Simulation summary

HfSbTe4 (C2/m), two-dimensional (2D) nanosheet, 2-layer by LDA -> N(E) within ~0.2 eV of E_F 0.419 states/eV per atom
C3Hf2NV2 (C2/m) by HSE06 -> calculated E_gap 0.00 eV
Cr5MgSe5Te3 (Cm) by r2SCAN -> E_form -0.75 eV/atom
(11-20)-oriented AgGe2La2Pd surface (P-6m2), d_slab = 11.0 Å by WC (remark: doubtful: it includes the strain energy of another functional's geometry) -> surface energy γ 1.32 J/m2
(110)-oriented Cd2OSe surface (I-42d), d_slab = 3.9 Å by r2SCAN -> calculated E_g (direct) 2.204 eV
(110)-oriented Au2BrCs3 surface (P4/mmm), d_slab = 5.9 Å by r2SCAN -> ionisation energy 3.96 eV
CGaTa2 MAX phase, Mo_Ta center, 1 out of 16 by r2SCAN -> substitutional energy 0.91 eV
Pb5S2Se3 (Immm), (001) surface, 10.6 Å film by r²SCAN+SOC -> surface energy γ 0.49 J/m2
(110)-oriented Ag7Au4Sb surface (C2/m), d_slab = 11.2 Å by HSE06 -> calculated E_gap 0.00 eV
Ba2La2CoTe2O12 (R-3) by r2SCAN -> average electron effective mass 3.66 mₑ
(001)-oriented LiO surface (Pnma), d_slab = 9.2 Å by HSE06 -> ionisation energy 4.95 eV
ZrTi6Sb6 (P6/mmm) by PET-MAD-S 1.6 (machine-learned potential) -> wavenumber of the lowest-lying optical phonon at the Brillouin zone centre (negative if imaginary) 64.53 cm^-1
(100)-oriented Be2N2Sr surface (I4/mcm), d_slab = 11.2 Å by HSE06 -> calculated E_gap 2.77 eV
AsB4P3 (P-43m) by r2SCAN -> E_form -0.38 eV/atom
(11-20)-oriented Cd2S2Te3Zn3 surface (R3m), d_slab = 4.2 Å by PBEsol -> ionisation energy 5.61 eV
CrNb3 (Fm-3m), neutral Nb_Cr center, supercell size: 32 atoms by LAK -> N(E) within ~0.4 eV of E_F 1.181 states/eV per atom
MoS2Se2W (Pmm2) by RS-DDH -> calculated max. energy gap near E_F 1.095 eV, calculated highest occupied to lowest unoccupied eigenvalue gap 1.095 eV [experiment: MoS2Se2W (alloy, P63/mmc): optical gap 1.74 eV (nanostructure, UV-Vis absorbance)]
(100)-oriented AlGa2N2P surface (Imm2), d_slab = 5.1 Å by HSE06 -> calculated E_gap 2.25 eV
Co2MnSn (P4/mmm), Ge_Sn center, dopant: Ge, 25% by PBEsol -> a-axis lattice constant 4.026 Å, c 3.098 Å, mean dopant-site bond length (CN = 14) 2.665 Å, volume change per atom -2.992 %
BaSi2 (P4332), Al_Si center, 1 out of 32 by PBEsol (remark: doubtful: the moment doesn't fit the electron count, so bands are partly filled on this k-mesh) -> net spin magnetic moment per cell 0.750 Bohr magnetons, maximum site-projected spin moment 0.080 Bohr magnetons
hexagonal GdInO3, N_O center (site 4 of 4), 1 out of 18 by SevenNet-l3i5 (machine-learned potential) -> substitutional energy 4.92 eV
AlCu, (010)-oriented film, thickness t ≈ 8 Å (ordered-cell indices), Ti substitution at the outermost Al sites by r2SCAN -> calculated E_gap 0.00 eV
Mn3Si2Te6 (P-31c) by r2SCAN (remark: not the ground state) -> maximum site-projected spin moment 4.625 Bohr magnetons [experiment: ordered moment 4.2 μB (single crystal, for Mn, 4 K, single-crystal neutron diffraction)]
(10-11)-oriented A-type La2O3 surface, d_slab = 8.9 Å by HSE06 -> surface energy γ 1.13 J/m2
(11-20)-oriented AuCsF6 surface (R-3m), d_slab = 12.1 Å by r²SCAN+rVV10 -> surface energy γ 0.17 J/m2
(10-11)-oriented Au surface, d_slab = 12.1 Å by HSE06 -> calculated E_gap 0.00 eV [experiment: bulk Au (Fm-3m): band gap 0 eV (a metal, no gap)]
In2La6NO (Fm-3m), neutral Vac_La center, 40-atom host supercell, chemical potentials taken from the elemental phases by PBEsol (remark: doubtful) -> E_form 2.38 eV
PS4V (P-1), neutral S_i center, supercell size: 36 atoms by HISS -> net spin magnetic moment per cell 0.000 Bohr magnetons, maximum site-projected spin moment 1.726 Bohr magnetons
TiPt4S3Se7 (P3m1), neutral Se-on-Pt antisite (site 1 of 4), 45-atom cell, from the pure elements by r2SCAN (remark: doubtful: it includes the strain energy of another functional's geometry) -> E_form 2.05 eV
C1b MnRhSb by LAK -> N(E) within ~0.4 eV of E_F 0.567 states/eV per atom, DOS spin polarization near E_F 9.05 %, maximum site-projected spin moment 4.066 Bohr magnetons
V2Pd5 (C2/c), (110) surface, 8.7 Å film by PBEsol -> total magnetic moment per atom 0.19 μ_B/atom
N3Nb4 (Fmmm) by TM -> calculated E_gap 0.00 eV [experiment: NbN0.75 (alloy): band gap 0 eV (metallic, no gap)]